First-principles data

Crystal  Symmetry  System  Theory  Result  measured
orthorhombic Y₃InS (yttrium indium sulfide)  Cmcm, #63  selenium on the sulfur site (Se_S), sublattice concentration 1/6  r2SCAN  length of lattice vector a 3.984 Å; unit-cell edge length b 12.98 Å; c lattice constant 10.33 Å; mean dopant-site bond length (CN = 6) 2.781 Å; change in average atomic volume 0.972 %  -
monoclinic HfTi₂GeO₈  Cm, #8  zirconium on the titanium site (Zr_Ti) (5-fold site), sublattice concentration 1/6  HSE06  length of lattice vector a 12.35 Å; unit-cell edge length b 3.785 Å; c lattice constant 6.640 Å; mean dopant-site bond length (CN = 5) 2.050 Å; change in average atomic volume 1.833 %  -
tetragonal Hf₃Zr₂C₂N₃  I4mm, #107  -  r2SCAN  length of lattice vector a 3.250 Å; c lattice constant 23.00 Å  -
D022 VAl3  I4/mmm  Ir substituting for V, 1 in 9  r2SCAN  length of lattice vector a 3.764 Å; c lattice constant 8.161 Å; mean dopant-site bond length (CN = 12) 2.739 Å; change in average atomic volume 0.096 %  -
orthorhombic ordered NbW₀.₅Mo₁.₅  Cmmm, #65  -  r2SCAN  length of lattice vector a 4.525 Å; unit-cell edge length b 13.57 Å; c lattice constant 6.396 Å; D_calc 11.12 g/cm3; mean nearest-neighbour (NN) spacing 2.750 Å; minimum interatomic distance 2.735 Å  -
LaOBr  P4/nmm  -  r2SCAN  length of lattice vector a 4.138 Å; c lattice constant 7.639 Å; D_calc 5.961 g/cm3; mean nearest-neighbour (NN) spacing 2.695 Å; minimum interatomic distance 2.392 Å  a = 4.159, c = 7.392 Å, density = 6.11 g/cm³ (PbFCl type, X-ray density from lattice constants, X-ray diffraction)
orthorhombic Y₅Co₂Si (yttrium cobalt silicide)  Fmmm, #69  -  r2SCAN  length of lattice vector a 10.48 Å; unit-cell edge length b 10.49 Å; c lattice constant 13.44 Å  -
orthorhombic ordered Cd₀.₁₂₅Zn₀.₈₇₅O  Amm2, #38  aluminum on the zinc site (Al_Zn) (site 1 of 4), sublattice concentration 1/14  r2SCAN  length of lattice vector a 6.574 Å; unit-cell edge length b 7.760 Å; c lattice constant 8.028 Å; mean dopant-site bond length (CN = 4) 1.791 Å; change in average atomic volume -0.283 %  -